Calculated properties

tetragonal AlTiRu (space group No. 107) / DFT-LDA / computed electronic band gap 0.0 eV
tetragonal In₂AuSbTe₂ (space group No. 119) / r²SCAN / ΔEf -0.3 eV/atom
D03-ordered AlFe₃, under biaxial strain of +2% in the (001) plane / DFT-LDA (remark: doubtful: the run may have ended in a false, metastable or unconverged electronic or spin state) / net magnetization 0.9 μB per atom; vs lab value: unstrained AlFe3 (Fm-3m): saturation moment per atom 1.3 μB
orthorhombic ordered AlP₀.₂Sb₀.₈ (space group No. 44) / GGA-PBEsol (remark: doubtful) / static k value 13
tetragonal Pd₂Nb (space group No. 139) / PET-OMAD-S (machine-learned potential) / volume per atom 16 Å³ per atom
T′-PdLa₂O₄ (space group No. 139) / r²SCAN / calculated density 7.157 g cm⁻³ / average nearest-neighbor distance 2.235 Å / cell parameter a 4.065 Å / c-axis length 12.59 Å / average distance from the Pd site to its 4 nearest neighbors 2.033 Å; vs lab value: density 7.177 g/cm³ (powder, X-ray), a = 4.055, c = 12.62 Å (diffraction)
rhombohedral Cd₆MgSeTe₆ (space group No. 160) / r2SCAN0 / computed electronic band gap 2.5 eV
monoclinic AlSr₂GeP (space group No. 11) / PET-OMAD-S (machine-learned potential) (remark: without LO-TO splitting) / highest phonon wavenumber at q = 0 (without LO–TO splitting) 355 cm⁻¹
orthorhombic Ga₂Ag₃Ca (space group No. 65) / HSE / electronic DOS in a window of about ±0.4 eV centered on the Fermi energy 0.298 states/eV per atom
tetragonal Ga₂ZnRu₃ (space group No. 123) / PET-OMat-S (machine-learned potential) / C44 106.1 GPa / Poisson's ratio (Hill) 0.321 / polycrystalline longitudinal sound velocity 5.353 km/s / speed of sound (shear waves, polycrystal) 2.747 km/s / θD^el 380.9 K
Sr3Y2Ag2O5Se2 (space group I4/mmm) / GGA-PBEsol / ΔEf -2.4 eV/atom
orthorhombic GaZnPdRu (space group No. 47) / r²SCAN / cell parameter a 3.112 Å / unit-cell parameter b 4.138 Å / c-axis length 4.251 Å / calculated density 10.39 g cm⁻³ / average nearest-neighbor distance 2.589 Å
SrCaNCl (space group P-6m2) / r²SCAN / electron effective mass m* 0.72 mₑ
monoclinic GaV (space group No. 11) / PBEsol+DMFT / largest long-lived d-shell local moment in the paramagnetic state 0.248 μ_B / largest instantaneous d-shell magnetic moment 1.876 μ_B / quasi-particle mass in units of the bare band mass 1.306
tetragonal AlNiCo₂ (space group No. 123), under 3 GPa pressure / BEEF-vdW / volume per atom 11 Å³ per atom
monoclinic CuCdCa₄O₆ (space group No. 12) / PBEsol+SOC / net magnetization 0.1 μB per atom
Ba2TiSnO6 (space group Fm-3m), at 1.5 GPa / GGA-PBEsol (remark: without LO-TO splitting) / highest phonon wavenumber at q = 0 (without LO–TO splitting) 762 cm⁻¹
cubic WYF₆ (space group No. 225) / HSE / electronic DOS in a window of about ±0.2 eV centered on the Fermi energy 1.552 states/eV per atom
Mo6SnPt (space group Pm-3) / r²SCAN / ΔEf 0.0 eV/atom
tetragonal LiRbS (space group No. 129) / HSE / ΔEf -1.3 eV/atom
rhombohedral Al₄BNP₄ (space group No. 160) / PET-OMAD-S (machine-learned potential) / volume per atom 16 Å³ per atom
monoclinic Sn₂PbHgS₃Se (space group No. 6) / SOGGA / frequency of the lowest Γ-point optical mode (negative values denote imaginary frequencies) 26.73 cm⁻¹
rhombohedral SnZnF₆ (space group No. 148), under biaxial strain of -3% in the (0001) plane / DD-RSH-CAM / computed electronic band gap 10.7 eV
tetragonal Pb₂AcKSe₄ (space group No. 139) / GGA-PBEsol / C13 13.42 GPa / C33 102.9 GPa / C44 12.41 GPa / Poisson's ratio (Hill) 0.284 / polycrystalline longitudinal sound velocity 3.386 km/s / speed of sound (shear waves, polycrystal) 1.861 km/s